With revPBE, we obtain for Fe2Ni5 (#12) ((001) in-plane biaxial strain of +4.5%, no out-of-plane cell relaxation) a calculated E_gap of 0.0 eV. In experiments on ZrSe2 (P-3m1), the band gap is 1.1 eV (1T). Calculations on ZrSe2 (#164) with r²SCAN yield a calculated E_gap of 0.3 eV. With LDA, we obtain for InGaSe2 (#23) ([010] axis strained uniaxially by +0.5%) a calculated E_gap of 0.0 eV. Calculations on YCl3 (#176) (at a pressure of 3 GPa) with HSE06@PBE yield a calculated E_gap of 5.6 eV. With LDA, we obtain for RuPtNi2Ge4 (#6) ((010) plane strained biaxially by +0.75%) a calculated E_gap of 0.0 eV. Calculations on Ga4NAs3 (#156) with r²SCAN yield a calculated E_gap of 0.0 eV. Experiment gives CdSe (P63mc) at ambient pressure a band gap of 1.7 eV (bulk). With HSE06@PBE, we obtain for cadmoselite (CdSe) (at a pressure of 2 GPa) a calculated E_gap of 1.5 eV. When MgZn2O3 (alloy, P63mc) is measured, the band gap is 3.99 eV (film, optical transmission). Calculations on MgZn2O3 (#119) ((001) in-plane biaxial strain of +2.4%, no out-of-plane cell relaxation) with GGA-PBEsol yield a calculated E_gap of 1.3 eV.